Computed values

AM05 run on Bi2STeI2, neutral S-on-Te antisite in a sheet, 36-atom cell, from the pure elements (remark: doubtful: it includes the strain energy of another functional's geometry) finished: energy of formation = -0.22 eV
r²SCAN+D3(BJ)+SOC run on (100)-oriented Ba3Sr surface (space group C2/m), 6.1 Å thick layer (remark: doubtful: so small a gap may close between the k-points) finished: calculated band gap = 0.02 eV
r²SCAN run on (100)-oriented BiSbSrZn surface (space group I4/mmm), 9.0 Å thick layer finished: mean nearest-neighbor separation = 2.935 Å, slab thickness d between the centres of the outermost atoms = 7.832 Å, closest atom–atom distance = 2.612 Å
r²SCAN run on Ir2NbSb2Y (space group Pmn2_1) finished: length of lattice vector a = 4.497 Å, unit-cell parameter b = 9.025 Å, c lattice constant = 6.358 Å, ρ_calc = 10.42 g/cc, mean nearest-neighbor separation = 2.638 Å, closest atom–atom distance = 2.498 Å
GGA-PBEsol run on (100)-oriented BiS3Sc surface (space group P2_1/m), 18.3 Å thick layer finished: surface energy per unit area = 0.60 J m-2
HSE run on Ga5Sr (space group P6/mmm) (remark: doubtful: it includes the strain energy of another functional's geometry) finished: formation energy = -0.25 eV/atom
HSE12s run on (11-20)-oriented BiMg3Y4 surface (space group R-3m), 13.3 Å thick layer finished: calculated band gap = 0.00 eV
rVV10 run on In2SeS (space group P63mc), sheet, 4 layers finished: cleaving energy = 0.34 J m-2
GGA-PBEsol run on HfSe3TeV (space group Cm), two-dimensional crystal, thickness 1 layer finished: total magnetic moment per atom = 0.22 μB/atom
r²SCAN+D3(BJ) run on AsBaHMg (space group P3m1), Se incorporated on the As sublattice (Se(As)), sublattice concentration 1/9 finished: ΔE_sub = 0.15 eV
HSE run on monoclinic barium carbonate finished: length of lattice vector a = 4.559 Å, unit-cell parameter b = 5.289 Å, c lattice constant = 7.027 Å
GGA-PBEsol run on Co4Fe3 (space group R3m) finished: length of lattice vector a = 3.944 Å, c lattice constant = 16.90 Å
r²SCAN run on MgCd3S2Te2 (space group Cm) finished: mean atomic volume = 29.2 Å³ per atom
HISS run on YSc2Pd4Zn (space group R-3m), (11-20) surface, 6.8 Å film (remark: doubtful: it includes the strain energy of another functional's geometry) finished: surface energy per unit area = 1.20 J m-2
PET-OMat-S (machine-learned potential) run on HgRhF6 (space group R-3), neutral Hg interstitial, 32-atom cell, from the pure elements finished: energy of formation = -0.42 eV
GGA-PBEsol run on (100)-oriented layered perovskite O4Sr2V surface, 9.4 Å thick layer finished: vacuum work function = 2.43 eV
PET-OMat-S (machine-learned potential) run on (110)-oriented Ni3SbSn2 surface (space group Cmcm), 17.7 Å thick layer finished: surface energy per unit area = 1.10 J m-2
HSE run on (11-20)-oriented Al2GaGeLa2 surface (space group P-6m2), 4.3 Å thick layer finished: vacuum work function = 3.52 eV
r²SCAN run on Sb2ZnZr6 (space group P-62m) finished: length of lattice vector a = 7.700 Å, c lattice constant = 3.851 Å, ρ_calc = 7.191 g/cc, mean nearest-neighbor separation = 2.866 Å, mean Sb–neighbor distance (9 nearest neighbors) = 3.012 Å
GGA-PBEsol run on (110)-oriented Al2CoCu surface (space group Fm-3m), 8.2 Å thick layer finished: vacuum work function = 4.76 eV
PET-OMAD-S (machine-learned potential) run on (111)-oriented BIr6Sc2 surface (space group Fm-3m), 9.2 Å thick layer finished: surface energy per unit area = 2.38 J m-2
DFT-LDA run on B6O13Zn4 (space group I-43m), Ga incorporated on the Zn sublattice (Ga(Zn)), sublattice concentration 1/8 finished: calculated widest DOS gap near the Fermi level E_F = 2.624 eV, calculated electronic gap between occupied and empty levels = 0.165 eV; vs experiment: undoped B6O13Zn4 (I-43m): band gap = 5.82 eV (powder, absorption spectroscopy)
r²SCAN run on (010)-oriented HLa2LiO3 surface (space group Immm), 7.5 Å thick layer finished: ionization potential = 4.53 eV
GGA-PBEsol run on (001)-oriented AlGa5Mg6 surface (space group Immm), 19.2 Å thick layer (remark: doubtful) finished: vacuum work function = 3.76 eV